[GFN1-xTB (tight binding)] WS2 (tungsten disulfide) (space group P6_3/mmc), uniaxial [1-100] strain of +1.5% (remark: without LO-TO splitting): highest zone-center phonon frequency = 446 cm⁻¹ [experimental value: WS2 (P63/mmc): highest zone-centre phonon 438 cm⁻¹ (at 300 K, by infrared reflectance, on a pressed pellet)]
[PET-MAD-S 1.6 (machine-learned potential)] alpha-magnesium, at 1.5 GPa: volume = 21.9 Å³ per atom [experimental value: Mg (P63/mmc) at ambient pressure: volume 23.24 Å³/atom (diffraction)]
[MACE-MPA-0 (machine-learned potential)] Ni9PtFeCo (space group P4mm): bulk modulus = 217 GPa
[DFT (PBEsol)] C15 Ni2La (space group Fd-3m): volume = 15.8 Å³ per atom [experimental value: volume 16.56 Å³/atom (diffraction)]
[WC] half-Heusler NiHfSi: hole mass (harmonic mean over directions) = 0.723 m_e
[DFT (PBEsol)] SnV2PbO6 (space group Fm-3m): volume = 11.4 Å³ per atom
[DFT (PBEsol)] CuMnSeTe (space group Cm): density of states within about 0.4 eV of the Fermi level = 0.378 states/eV per atom, largest spin moment on one atom = 3.668 μB
[PET-OMat-S (machine-learned potential)] o-hafnium oxide (space group Pca2_1): shear modulus (Hill average) = 109.3 GPa, Young's modulus (Hill average) = 278.6 GPa, Poisson's ratio (Hill average) = 0.274, longitudinal speed of sound in a polycrystal = 5.824 km/s, transverse speed of sound in a polycrystal = 3.248 km/s, elastic Debye temperature = 480.6 K [experimental value: HfO2 (P21/c): shear modulus 109.2 GPa (powder, sonic resonance at room temperature), Debye temperature 484 K (polycrystal, from elastic constants, from sonic-resonance elastic moduli); HfO2 (phase not stated): Young's modulus 220 GPa, Poisson's ratio 0.2]
[PBE0] CsIF2 (space group R-3m): calculated smallest direct gap = 4.936 eV
[DFT (PBEsol)] WSe2, sheet: electron affinity = 3.47 eV
[DFT (r2SCAN)] CuInS2 (copper indium sulfide) (space group P3m1) (remark: doubtful: it includes the strain energy of another functional's geometry): energy relative to the I-42d structure = 83.35 meV/atom
[DFT (PBE)] ordered InAs0.5Sb0.5 (space group R-3m), -1% biaxial strain parallel to (10-10): lattice constant c = 21.32 Å, density = 6.761 g/cm³, mean distance to the nearest neighbour = 2.916 Å, shortest distance from In to its first shell of neighbours = 2.861 Å, longest distance from In to its first shell of neighbours = 3.085 Å, strain normal to the (10-10) plane = 1.120 %